DFT results

samarium cobalt phosphide SmCo2P2 [I4/mmm], uniaxial strain ∥ [001]: -1.6% by PBEsol => cell volume per atom 13.8 Å^3/atom
ZnSnSeTe [P3m1] by rVV10 => cell volume per atom 30.7 Å^3/atom
FePt3 intermetallic [I4/mmm], +0.75% (001) biaxial strain by HSE06 (remark: doubtful) => cell volume per atom 14.8 Å^3/atom; vs measured: unstrained FePt3 (Pm-3m): volume 14.42 Å³/atom (diffraction)
Pb5CdSe3Te3 [P3m1] by PET-MAD-S 1.6 (machine-learned potential) => cell volume per atom 31.1 Å^3/atom
ordered Sn0.3Ge0.7 [I-4m2] by PBEsol => cell volume per atom 26.2 Å^3/atom
TaMoSSe3 [P-3m1], at 8 GPa by BEEF-vdW => cell volume per atom 19.0 Å^3/atom
GaAl3P2Sb2 [Cm], +3% (001) biaxial strain by PET-OMat-S (machine-learned potential) => cell volume per atom 26.1 Å^3/atom
copper tantalum antimonide CuTa2Sb3 [P-4m2] by r2SCAN => cell volume per atom 19.7 Å^3/atom
Mg4PdHg2 intermetallic [R-3m] by HSE06 => cell volume per atom 20.6 Å^3/atom
SrGe3Te4 [Pm] by HSE06 => cell volume per atom 30.1 Å^3/atom
LaPdGa intermetallic [P-6m2] by AM05 => cell volume per atom 22.1 Å^3/atom
strontium silver zinc antimonide Sr3Ag2Zn2Sb4 [P-3m1] by MACE-MPA-0 (machine-learned potential) => cell volume per atom 28.4 Å^3/atom
TiTa2 intermetallic [P6_3/mmc] by rMS-RPBEl => cell volume per atom 18.6 Å^3/atom
YPt2Sn intermetallic [P6_3/mmc], uniaxial strain ∥ [1-100]: +3% by PBEsol => cell volume per atom 19.9 Å^3/atom
Sc2IrNi2Pt intermetallic [C2/c] by r2SCAN => cell volume per atom 15.1 Å^3/atom
ordered Sn0.4Ge0.6 [R3m] by PBEsol => cell volume per atom 27.4 Å^3/atom
Ba2CuPd3Zn4 intermetallic [C222] by HSE06 => cell volume per atom 21.6 Å^3/atom
Sc3In3Sb2Te4 [P-1] by PBEsol => cell volume per atom 27.9 Å^3/atom
C28H32CdO9 [C2] by MACE-MPA-0+D3(BJ) (machine-learned potential) => cell volume per atom 9.8 Å^3/atom; vs measured: volume 9.73 Å³/atom (295 K, diffraction)
LiF2H [R-3m] by LDA => cell volume per atom 8.0 Å^3/atom
zirconium tungsten germanide ZrWGe [P4/nmm] by MACE-MPA-0 (machine-learned potential) => cell volume per atom 17.8 Å^3/atom
lanthanum yttrium oxide [R-3], +1.5% (11-20) biaxial strain by PET-MAD-S 1.6 (machine-learned potential) => cell volume per atom 16.3 Å^3/atom
Mn2PtPdNi2 [P4/mmm] by HSE06 => cell volume per atom 14.0 Å^3/atom
VPtS2Te2 [P2/m] by vdW-DF-cx => cell volume per atom 21.8 Å^3/atom
alpha-molybdenum diboride [P6/mmm] by PBEsol => cell volume per atom 8.6 Å^3/atom; vs measured: volume 8.14 Å³/atom (diffraction)
Ba6SiGeO2 [I-42m], uniaxial strain ∥ [110]: +3% by PBEsol => cell volume per atom 30.0 Å^3/atom
C6H18Cr2N12 [R-3], uniaxial strain ∥ [1-100]: -1.6% by rVV10 => cell volume per atom 10.1 Å^3/atom
Cr2PdTe6 [P-31m], at 4 GPa by PBEsol => cell volume per atom 22.7 Å^3/atom
indium aluminum nitride In2AlN3 [P3m1], uniaxial strain ∥ [0001]: +1.5% by LAK => cell volume per atom 14.4 Å^3/atom
YHfIr2 intermetallic [P4/mmm] by LDA => cell volume per atom 17.8 Å^3/atom
calcium zirconium niobium oxide CaZrNb2O8 [I-4m2] by PBEsol => cell volume per atom 13.7 Å^3/atom
Ta5Mn4Ni intermetallic [P4/mmm], +1% (001) biaxial strain by PBEsol => cell volume per atom 14.0 Å^3/atom